DFT results

| crystal | symmetry | system | experimental value | functional | remark | result |
|---|---|---|---|---|---|---|
| NH6AsO4 | I-42d | - | - | DFT (r2SCAN) | - | cohesive energy 3.66 eV per atom |
| hexagonal NiS | - | - | NiS (phase not stated): cohesive energy 4.13 eV per atom (heats of formation) | r2SCAN+rVV10 | - | cohesive energy 4.50 eV per atom |
| FePS3 | C2/m | - | volume 19.73 Å³/atom (diffraction) | PBE0 | - | volume 22.5 Å³ per atom |
| monoclinic B2H4O4 | P21/c | - | volume 8.98 Å³/atom (273 K, diffraction) | r2SCANh | - | volume 9.0 Å³ per atom |
| tetragonal InLa4S9Sb | P41212 | - | volume 24.90 Å³/atom (293 K, diffraction) | r2SCAN+D3 | - | volume 24.9 Å³ per atom |
| rhombohedral BKO2 | R-3c | - | volume 14.37 Å³/atom (diffraction) | PET-OMATPES (a learned potential that was trained on r2SCAN), at its own relaxed structure and not DFT's | - | volume 14.1 Å³ per atom |
| rock-salt SrO | Fm-3m | on the r2SCAN structure | smallest direct gap 5.79 eV (NaCl structure, 2 K, at X) | G0W0@HSE06 | - | computed least direct gap 6.20 eV |
| spinel LiTi2O4 | Fd-3m | - | LiTi2O4 (Fd-3m): highest zone-centre phonon 625 cm⁻¹ (at 294 K, by Raman scattering, on a single-crystalline film) | BEEF-vdW | without LO-TO splitting | highest zone-center phonon 616 cm⁻¹ |